Calculated properties

ordered LiMg0.5Cd0.5TeBr [#26], (010) slab; DFT-r2SCAN; γ_surf: 0.17 J m-2
AgAl3As2S2 [P-4m2]; DFT-r2SCAN; shear modulus G: 30 GPa; Young's modulus (Y): 78 GPa
Li5Mn6O16 (lithium manganese oxide) [#155]; DFT-r2SCAN; formation energy: -1.94 eV/atom
intermetallic ZrNi4In [#216]; DFT-r2SCAN; cell volume per atom: 13.5 Å^3/atom
Na2ZnNiO4 (sodium zinc nickel oxide) [#13], (121) slab; the study of a molecule's splitting in DFT (r2SCAN, on a path from the gas that only a learned potential relaxed) (remark: on (121)); activation energy for H2O dissociation from the gas phase (this run's DFT functional): 0.00 eV
InS (indium sulfide) [#160]; r2SCAN+rVV10; shear modulus G: 18 GPa; Young's modulus (Y): 45 GPa
Th2Al6La3CaO18 [#150], (01-13) slab; r2SCAN+U; γ_surf: 1.30 J m-2
Ba20O21 [#87]; DFT-r2SCAN; cell volume per atom: 21.0 Å^3/atom
Zr3Pb2B4 (zirconium lead boride) [#187]; DFT-r2SCAN; bulk modulus K: 102 GPa
SrLaAlGeO6 [F-43m]; DFT-r2SCAN; formation energy: -3.05 eV/atom
Cs24PdTh12Se35 (cesium palladium thorium selenide) [#8]; HSEsol; formation energy: -1.69 eV/atom
BaPbSe2 (barium lead selenide) [#14], (010) slab; DFT-r2SCAN; γ_surf: 0.22 J m-2
Mg3Y6O2N2H2Se6 [#2]; DFT-r2SCAN; calculated minimum direct band gap: 2.53 eV
NaYMg2S4 (sodium yttrium magnesium sulfide) [#13]; DFT-r2SCAN; magnetization M: 0.00 μ_B/atom
CoAu3Sb8 (cobalt gold antimonide) [#148], (10-11) slab, slab: large; BEEF-vdW, on RPBE's structures; COOH adsorption energy (BEEF-vdW): -0.36 eV; HCOO adsorption energy (BEEF-vdW): -0.78 eV; E_ads(COOH) − E_ads(HCOO) (BEEF-vdW): 0.43 eV
Fe5Te4 (iron telluride) [#87]; r2SCAN, with faces that a learned potential relaxed and DFT didn't; E_f (5 nm NP, from slabs relaxed by MLIP, not DFT): 0.018 eV/atom
SnInAgSeS3 [#46], neutral Ag-site vacancy (VAg), μ_Ag at the Ag-rich limit; DFT-r2SCAN; formation energy: 1.36 eV
B4C [#8], (010) slab; DFT-r2SCAN; γ_surf: 3.80 J m-2
Th3MnSi5 (thorium manganese silicide) [#189]; DFT-r2SCAN; shear modulus G: 42 GPa; Young's modulus (Y): 111 GPa
LaNiO3 [R-3]; DFT-HSE06 (remark: the magnetic order is undecided); maximum atomic magnetic moment μ_max: 1.61 μB; magnetisation μ_0M: 0.00 T
γ-MnO2 [#12]; r2SCAN+U; maximum atomic magnetic moment μ_max: 2.60 μB; magnetisation μ_0M: 0.40 T; energy of the lowest non-ferromagnetic order relative to the ferromagnetic state: -26 meV per magnetic atom [observed: MnO2 (P42/mnm): ordered moment 2.34 μB (for Mn)]
tetragonal TaNaO3 [#127]; r2SCAN+rVV10; cell volume per atom: 11.8 Å^3/atom [observed: TaNaO3 (Pnma): volume 12.54 Å³/atom (diffraction)]
Ru3Ta7O20 (ruthenium tantalum oxide) [#65]; DFT-r2SCAN; magnetization M: 0.00 μ_B/atom
CrYTeO6 [#163]; DFT-HSE06; calculated minimum direct band gap: 4.64 eV
intermetallic RuPt [#123]; DFT-r2SCAN; shear modulus G: 139 GPa; Young's modulus (Y): 362 GPa
IrPt3Si2 (iridium platinum silicide) [#31], (101) slab; DFT-r2SCAN; γ_surf: 1.87 J m-2
TaGe (tantalum germanide) [#198], (110) slab; the study of adsorption in HSE06 (starting from r2SCAN's structures); H adsorption energy (HSE06): -0.99 eV; Cl adsorption energy (HSE06): -2.03 eV; HSE06 adsorption energy difference ΔE_H* − ΔE_Cl*: 1.04 eV
CaPdTe (calcium palladium telluride) [#216], (100) slab; DFT-r2SCAN (remark: on (100), with the saddle 0.09 eV below the gas); dissociative adsorption barrier of gas-phase H2 (r2SCAN): 0 eV
PdRhO4 (palladium rhodium oxide) [#10]; DFT-r2SCAN; formation energy: -0.69 eV/atom
Pt3Rh6Se16 [P2/m]; r2SCAN+rVV10; cell volume per atom: 20.0 Å^3/atom
Sr5Bi2Te2 (strontium bismuth telluride) [#4]; r2SCAN+rVV10; shear modulus G: 21 GPa; Young's modulus (Y): 52 GPa
Al5Sb3Te3 [#24], Al-site Zr (ZrAl); the study of a defect in HSE06 (with r2SCAN+rVV10's lattice and size correction); ionisation energy of the Zr donor (E_CBM − E_D) from HSE06: 1.03 eV; HSE06 energy separation between the deepest defect level and the nearest band edge: 0.79 eV